At the DFT-r2SCAN level, KO$_6$ScSn$_2$ in P4/mmm shows a volume of 13 Å³/atom.

At the GW (G0W0 from PBE) level, HfO$_4$Si in I-4m2 ((001)-plane biaxial strain: +1.5%, cell clamped out of plane) shows a calculated band gap of 6.3 eV. Experiment gives unstrained HfO4Si (amorphous) a band gap of 6.0 eV.

At the SevenNet-l3i5 (machine-learned potential) level, Ba$_2$LaO$_6$Ru in R-3 shows a formation energy of -2.4 eV/atom.

According to PBE0, Cl$_2$HfN$_2$Ti in Pmm2 has a calculated smallest direct gap of 2.819 eV.

According to rev-vdW-DF2, W2NCl8 in P-1 (+1% biaxial strain in the (001) plane) has an energy relative to the unstrained cell of 0.027 meV/atom and a mean in-plane stress, positive in tension of 0.209 GPa.

According to DFT-PBEsol, a two-dimensional crystal of MoS$_3$SeW has a formation energy of -0.9 eV/atom.

According to GFN1-xTB (tight binding), MoSSe$_3$W in P3m1 ((0001)-plane biaxial strain: +3%, cell clamped out of plane) (remark: doubtful: the gap is so narrow that the bands may be inverted) has an electron effective mass of 1.13 m_e.

According to DFT-PBEsol, CdZnW2O8 in P2 (+2.4% uniaxial strain along [100]) (remark: doubtful) has an electron effective mass of 1.86 m_e.

At the SevenNet-0 (machine-learned potential) level, AlCdInO$_4$ in R3m shows a lowest optical phonon at the zone centre (negative if imaginary) of 66.53 cm⁻¹.

At the GW (G0W0 from PBE) level, matlockite (ClFPb) in P4/nmm shows a calculated band gap of 4.8 eV. As measured, it has a band gap of 5.2 eV (single crystal, reflection spectroscopy).

At the DFT-r2SCAN level, lithiophilite (LiMnO$_4$P) (remark: not the ground state) shows a magnetic moment of 0.7 μB/atom.

According to DFT-r2SCAN, GeO$_8$Si$_3$ in C2 ((001) biaxial strain, ε = +2%) has a hole mass (harmonic mean over directions) of 2.334 m_e.

At the DFT-PBEsol level, β-N$_4$Si$_3$ in P6$_3$/m (ε_[0001] = +1.5%, uniaxial) shows a hole mass (harmonic mean over directions) of 0.980 m_e, an energy relative to the unstrained cell of 3.424 meV/atom and a uniaxial stress, positive in tension of 7.082 GPa.

At the HSEsol level, O$_3$TiZn in Pna2$_1$ shows a calculated smallest direct gap of 4.452 eV. Experiment gives O3TiZn (R-3) a band gap of 3.1 eV.

At the PET-MAD-S 1.6 (machine-learned potential) level, Si$_2$VZr in Pmmm (remark: without LO-TO splitting) shows a highest zone-center phonon of 415 cm-1.

According to DFT-r2SCAN, w-InN (uniaxially strained by +1.5% along [1-100], zero transverse strain) (remark: without LO-TO splitting) has a highest zone-center phonon of 560 cm-1. Experimentally, InN (F-43m) has a highest zone-centre phonon of 457 cm⁻¹ (film, Raman scattering).

At the DFT-r2SCAN level, a two-dimensional crystal of AlN$_2$P (+0.8% in-plane biaxial strain) shows an electron affinity of 4.3 eV.

According to DFT-r2SCAN, AuIn in P4/mmm (ε_[001] = +3%, uniaxial) (remark: without LO-TO splitting) has a highest zone-center phonon of 84 cm-1.

According to DFT-PBE, NbS$_4$Ta in P-6m2 (remark: doubtful: it includes the strain energy of another functional's geometry) has a formation energy of -1.1 eV/atom.

At the DFT-PBE level, B$_2$CdSbSc$_6$ in P4/mmm (ε_[001] = +2.4%, uniaxial) shows a density of states within about 0.2 eV of the Fermi level of 0.676 states/eV per atom.

At the mBJ level, CdO$_2$Sn in P4mm shows a calculated band gap of 1.5 eV.

At the GFN1-xTB (tight binding) level, Al4P2AsSb in R3m shows a shear modulus (Hill average) of 12.73 GPa, a Young's modulus (Hill average) of 35.99 GPa, an elastic constant C11 of 104.1 GPa, an elastic constant C12 of 64.55 GPa, an elastic constant C13 of 40.05 GPa and an elastic constant C33 of 128.2 GPa.

According to DFT-HSE06, AlBN2 in P-6m2 (at 1.5 GPa) has a calculated band gap of 3.4 eV.

At the PET-MAD-S 1.6 (machine-learned potential) level, CdHgTe$_2$ in R3m shows a formation energy of -0.4 eV/atom.

At the DFT-r2SCAN level, AsTi in Fm-3m ((001)-plane biaxial strain: -4.5%, cell clamped out of plane) shows a calculated band gap of 0.0 eV. Measurements on unstrained AsTi (P63/mmc) find a band gap of 0 eV (metallic, no gap).

According to DFT-PBE, NbMn2 in P63/mmc (-1% uniaxial strain along [11-20]) has a density of states within about 0.4 eV of the Fermi level of 1.463 states/eV per atom, a spin polarisation near the Fermi level of 0.46 %, a largest spin moment on one atom of 0.555 μB, an energy relative to the unstrained cell of 0.827 meV/atom and a uniaxial stress, positive in tension of -1.998 GPa.

According to DFT-PBE, fluorite-type CoSi2 in Fm-3m has a bulk modulus of 179 GPa. In the lab, CoSi2 (Fm-3m) shows a bulk modulus of 158 GPa (298 K, 660 A film on Si(100), from fitted C11 and C12, Brillouin scattering).

According to DFT-PBE, PbPt$_3$S$_4$ in Pmmm has a density of states within about 0.2 eV of the Fermi level of 0.405 states/eV per atom.

According to r2SCAN+rVV10, cubic perovskite CrO$_3$Sr in Pm-3m has a magnetic moment of 0.0 μB/atom.

At the LDA (VWN) level, InO$_3$Sc in R3c shows a calculated smallest direct gap of 2.588 eV.

At the SevenNet-l3i5 (machine-learned potential) level, Sn4STe3 in Pm shows a shear modulus (Hill average) of 13.58 GPa, a Young's modulus (Hill average) of 35.35 GPa, a Poisson's ratio (Hill average) of 0.301, a longitudinal speed of sound in a polycrystal of 2.851 km/s, a transverse speed of sound in a polycrystal of 1.520 km/s and an elastic Debye temperature of 160.2 K.

According to PET-OMAD-S (machine-learned potential), GeSiW in Cmcm ((010) biaxial strain, ε = +2%) has a volume of 15 Å³/atom.